Simulation summary

GGA-PBEsol predicts that SnPbSSe in P2/m, monoclinic ((010) biaxial strain, ε = -1.6%) has a volume of 25.5 Å³/atom.
optB88-vdW predicts that Pb2ZnMgBr8 in C2/m, monoclinic has a volume of 29.9 Å³/atom.
optB88-vdW gives CaIn2Sn2 in P-3m1 a volume of 30.1 Å³/atom.
MS-B86bl predicts that TiSi3C4 in P3m1, trigonal (+0.8% axial strain in the [0001] direction) has a volume of 11.2 Å³/atom.
GGA-PBEsol predicts that rock-salt BaSe in Fm-3m, cubic has a volume of 35.1 Å³/atom. As measured, BaSe (Fm-3m) has a volume of 35.94 Å³/atom (diffraction).
HSE06 hybrid DFT predicts that PtIrMoW in Pmmm, orthorhombic has a volume of 14.8 Å³/atom.
r2SCAN meta-GGA predicts that SeO3 in P6_322, hexagonal has a volume of 9.2 Å³/atom. Experiment gives SeO3 (P-421c) a volume of 15.32 Å³/atom (diffraction).
HSEsol predicts that SnAu in I4/mmm, tetragonal has a volume of 22.4 Å³/atom. In the lab, SnAu (P63/mmc) shows a volume of 22.35 Å³/atom (diffraction).